| compound | space group | case | method | remark | result | lab value |
|---|---|---|---|---|---|---|
| K5NBr2 | P4/mmm | at p = 2 GPa | PBE | doubtful | density of states within about 0.2 eV of the Fermi energy 0.132 states/eV per atom | - |
| GeSi3C3Sn | P3m1 | - | PBE | - | density of states within about 0.2 eV of the Fermi energy 0.162 states/eV per atom | - |
| stishovite (SiO2) | P42/mnm | under uniaxial strain of +1.2% in the [110] direction | GW (G0W0@PBE) | - | calculated E_gap 7.7 eV | unstrained SiO2 (P42/mnm): optical gap = 8.75 eV (single crystal, 290 K, optical absorption threshold) |
| ZnPbSSe | P3m1 | - | HSE03 | - | calculated E_gap 1.2 eV | - |
| CdGeI4 | Pm | - | HSE06@PBE | - | calculated E_gap 2.6 eV | - |
| IrCu3 | Pmm2 | - | PBEsol | - | Debye temperature from elastic wave velocities 305.7 K | - |
| CrSi | P213 | - | PBEsol | - | mean atomic volume 12 Å³/atom | volume = 12.33 Å³/atom (diffraction) |
| TaNbAs2P2 | Cm | - | SevenNet-0 (machine-learned potential) | - | shear modulus (VRH average) 42.66 GPa; modulus of elasticity (Hill average) 116.3 GPa | - |
| CoAl3 | P4/mmm | - | RPBE | - | mean atomic volume 15 Å³/atom | - |
| L10 FeNi | P4/mmm | - | r2SCAN | - | density of states within about 0.2 eV of the Fermi energy 0.549 states/eV per atom; average Fermi velocity 5.655 10⁵ m/s; spin polarization near the Fermi level -52.55 %; largest atomic spin magnetic moment 2.872 μ_B | Fe0.5Ni0.5 (alloy, Fm-3m): ordered moment = 2.54 μB (single crystal, for Fe, 300 K, disordered, neutron scattering) |
| K2TiF6 | P-3m1 | strained +4.5% in shear between [11-20] and [1-100] | PBE | doubtful | hole eff. mass (directional harmonic avg.) 5.678 m₀ | - |
| Zn3S2Se | R3 | - | r2SCAN | - | electron effective mass 0.18 m₀ | - |
| AuIn5Se8 | F-43m | - | r2SCAN+D4 | - | density of states within about 0.4 eV of the Fermi energy 0.245 states/eV per atom | - |
| Pb2ZrTiO6 | I4/m | - | PBEsol | - | heat of formation -2.5 eV per atom | - |
| BaSi | Cmcm | - | PBE | - | D_calc 4.307 g/cm^3; average distance from each atom to its closest neighbor 2.959 Å; a 5.043 Å; unit cell dimension b 12.19 Å; c lattice constant 4.149 Å; ⟨d_NN⟩ (Ba site, 15-fold coordination) 3.835 Å | density = 4.433 g/cm³ (X-ray), a = 5.028, b = 11.929, c = 4.131 Å (diffraction, on the paper's own axes) |
| CdGa2O4 spinel | - | under uniaxial strain of +2% in the [110] direction | GFN1-xTB (tight binding) | - | E_strain 1.136 meV/atom; uniaxial stress (tension positive) 1.446 GPa | - |
| BaMgGe | F-43m | - | r2SCAN | - | hole eff. mass (directional harmonic avg.) 0.618 m₀; C11 72.98 GPa; C12 12.00 GPa; C44 -2.74 GPa | - |
| BaFe9Ge2 | I41/amd | - | PBE | - | mean atomic volume 14 Å³/atom | - |
| In5N2As3 | C2 | -1.5% equibiaxial strain in (001), other strain components zero | PBEsol | - | average distance from each atom to its closest neighbor 2.296 Å; shortest As–X distance (X in the first shell) 2.584 Å; longest As–X distance (X = first-shell neighbor) 2.620 Å | - |
| chalcopyrite MgSiAs2 | I-42d | - | LDA | - | electron effective mass 0.34 m₀ | - |
| NiCu4 | C2/m | +3% biaxial strain in the (001) plane | PBE | - | density of states within about 0.2 eV of the Fermi energy 0.471 states/eV per atom; E_strain 9.718 meV/atom; mean biaxial stress (tension positive) 4.002 GPa | - |
| hcp Mg | P63/mmc | at 1 GPa | RPBE | - | c-axis resistivity–mean free path product 9.226 10⁻¹⁶ Ω m² | - |
| ReSTe | P63mc | - | PBEsol | - | density of states within about 0.2 eV of the Fermi energy 0.768 states/eV per atom | - |
| Al6PAs3Sb2 | Pmm2 | - | LDA | - | heat of formation -0.3 eV per atom | - |
| Pb3Zr2TiO9 | Pm | - | PBE | - | electron effective mass 0.34 m₀ | - |
| Ni3Au3Sn2 | Amm2 | - | MACE-MPA-0 (machine-learned potential) | without LO-TO splitting | maximum zone-center phonon frequency (no LO-TO splitting) 168 cm-1 | - |
| Cd2ZnS3 | P3m1 | lattice parameters set to Cd2ZnSe3 values | MACE-MPA-0 (machine-learned potential) | - | shear modulus (VRH average) 16.29 GPa; modulus of elasticity (Hill average) 40.30 GPa; C11 47.75 GPa; C12 18.03 GPa; C13 8.49 GPa; C33 64.70 GPa | - |
| NiPt | Pm-3m | - | revPBE | doubtful: it includes the strain energy of another functional's geometry | heat of formation 0.0 eV per atom | NiPt (P4/mmm): formation enthalpy = -19 kJ/mol, or -0.096 eV/atom (298 K, calorimetry) |
| Ge8SSe7 | Cm | +2.4% biaxial strain in the (001) plane | rev-vdW-DF2 | - | mean atomic volume 24 Å³/atom | - |
| CsSbP2O8 | P-3 | under uniaxial strain of +0.8% in the [0001] direction | optB88-vdW | - | electron effective mass 1.13 m₀ | - |
| hexagonal graphite (C) | - | +2% (0001) biaxial strain | rVV10 | without LO-TO splitting | maximum zone-center phonon frequency (no LO-TO splitting) 1385 cm-1 | unstrained C (graphite, P63/mmc): highest zone-centre phonon = 1588 cm⁻¹ (E2u intralayer mode, IR active, infrared reflectance) |
| NbWSi4 | Amm2 | -1.2% (010) biaxial strain | PBE | doubtful | E_strain 4.080 meV/atom | - |